MgPb3Sn2Se6 (P3m1), [11-20] axis strained uniaxially by -2%; SevenNet-l3i5 (machine-learned potential); strain energy: 1.535 meV/atom; uniaxial stress (tension positive): -0.884 GPa
Pb2MgSe3 (Immm); hybrid DFT (HSE06); length of lattice vector a: 4.144 angstrom; lattice parameter b: 6.039 angstrom; length of lattice vector c: 12.70 angstrom; mass density: 7.059 g/cm³; average nearest-neighbor distance: 2.868 angstrom; shortest Se–neighbor distance in the first coordination shell: 2.765 angstrom
AuInO2 (P6_3/mmc); DFT (r2SCAN); mass density: 9.630 g/cm³; average nearest-neighbor distance: 2.085 angstrom; length of lattice vector a: 3.325 angstrom; length of lattice vector c: 12.38 angstrom; mean distance d_avg of the 6 nearest atoms from the In site: 2.185 angstrom
ordered Si0.5Sn0.5 (P6_3mc); DFT (LDA) (remark: doubtful: the gap is so narrow that the bands may be crossed or inverted); calculated minimum direct energy gap: 0.117 eV
Sr3Ge2O7 (I4/mmm); SevenNet-0 (machine-learned potential); bulk modulus B: 127 GPa
Zr2WReS8 (Pmm2); rev-vdW-DF2; cell volume per atom: 19.7 A^3/atom
Li2Al2SiS6 (Cc), in the unit cell of Li2Ga2SiS6; DFT (r2SCAN) (remark: doubtful); directional harmonic mean hole mass ⟨1/m_h*⟩⁻¹: 0.993 m_e
Ag2HgSnSe4 (Pmn2_1), uniaxial [010] strain of +3%, laterally clamped; DFT (r2SCAN); calculated bandgap energy: 0.00 eV
GaAl2P3 (Cc), uniaxial [100] strain of +2%, laterally clamped; hybrid DFT (HSE06); average electron effective mass: 0.33 m_e
CaVIrGe2 (I-4m2); DFT-PBEsol; mass density: 8.075 g/cm³; average nearest-neighbor distance: 2.603 angstrom; length of lattice vector a: 4.043 angstrom; length of lattice vector c: 10.78 angstrom; mean distance d_avg of the 4 nearest atoms from the V site: 2.472 angstrom
Ca2PdAu3Cd2 (P3m1), in the unit cell of Ca2PdAu3In2; HSEsol+SOC; calculated bandgap energy: 0.00 eV
K2CuAuC4 (P4/mmm), in the unit cell of Rb2CuAuC4; DFT-PBEsol; Voigt–Reuss–Hill shear modulus: 15.39 GPa; E_VRH: 39.04 GPa; stiffness matrix element C11: 19.03 GPa; stiffness matrix element C12: 3.50 GPa; stiffness matrix element C13: -0.62 GPa
ordered Sc0.75Al0.25N (Cmmm); PET-OMAD-S (machine-learned potential); total-energy difference E − E(ordered P21/m): 16.89 meV/atom
Cs2Rb2NiPdSe4 (Pmm2); AM05+U; calculated minimum direct energy gap: 1.387 eV
Pb2ZnO2Cl2 (C2/m); r2SCAN+rVV10; length of lattice vector a: 11.50 angstrom; lattice parameter b: 3.790 angstrom; length of lattice vector c: 7.483 angstrom; mass density: 6.987 g/cm³; average nearest-neighbor distance: 2.246 angstrom; β (conventional cell): 121.9 deg
CrSn12 (Im-3); SevenNet-l3i5 (machine-learned potential); bulk modulus B: 38 GPa
CaCu2Se2 (P-3m1); HSE12s; average electron effective mass: 0.16 m_e
Al2GeS (I-42d), at 6 gigapascals; DFT (r2SCAN); cell volume per atom: 20.3 A^3/atom
Ag2CuGeSe4 (I-4); DFT-PBEsol; formation energy: -0.16 eV per atom
LaCrCl2F4 (I4/mmm), +2% biaxial strain parallel to (001), zero out-of-plane strain; HSE12s; total magnetic moment per atom: 0.38 Bohr magnetons per atom
RbVN2 (Fd-3m); hybrid DFT (HSE06); calculated bandgap energy: 1.29 eV
TiTa2NbS8 (P2/m), +5.4% shear strain between [100] and [001]; r2SCAN+rVV10; density of states within about 0.4 eV of the Fermi energy: 0.466 states/eV per atom
Al6Se5S (P3m1), at 2 gigapascals; rev-vdW-DF2; average electron effective mass: 0.39 m_e
Li2MoS4 (Fd-3m); DFT-PBEsol; lowest zone-centre optic mode frequency (negative when imaginary): 77.30 cm^-1; refractive index difference n_e − n_o: 0.000
Ca2AlNS2 (Cmc21); DFT-PBEsol; calculated minimum direct energy gap: 3.032 eV
TaPd2 (Immm); DFT (r2SCAN); length of lattice vector a: 2.876 angstrom; lattice parameter b: 3.839 angstrom; length of lattice vector c: 8.443 angstrom; mass density: 14.03 g/cm³; average nearest-neighbor distance: 2.774 angstrom [measured: a = 2.896, b = 3.79, c = 8.397 Å (diffraction, on the paper's own axes)]
2H-TaSe2 (P6_3/mmc), uniaxial [11-20] strain of -3%, laterally clamped; HSE06+D3(BJ); calculated bandgap energy: 0.00 eV [measured: unstrained TaSe2 (2H, P63/mmc): band gap = 0 eV (a metal, no gap)]
Cu3NbSe4 (I-42m); DFT (r2SCAN); directional harmonic mean hole mass ⟨1/m_h*⟩⁻¹: 0.593 m_e
MgZrPdAg (F-43m); PET-OMat-S (machine-learned potential); polycrystalline longitudinal elastic wave velocity v_l: 4.263 km s⁻¹; polycrystalline shear wave velocity: 1.843 km s⁻¹; θ_D from elastic constants: 234.5 K
B2 MgLa (Pm-3m); DFT (r2SCAN); density of states within about 0.2 eV of the Fermi energy: 1.013 states/eV per atom; average Fermi velocity: 3.489 10⁵ m/s; Voigt–Reuss–Hill shear modulus: 20.26 GPa; E_VRH: 50.78 GPa; stiffness matrix element C11: 44.91 GPa; stiffness matrix element C12: 28.96 GPa
hexagonal InGaO3, +1.5% shear, axes [1-100] and [0001]; SevenNet-l3i5 (machine-learned potential); strain energy: 0.731 meV/atom; shearing stress: 1.302 GPa
W; LDA+SOC; density of states within about 0.2 eV of the Fermi energy: 0.429 states/eV per atom; average Fermi velocity: 7.892 10⁵ m/s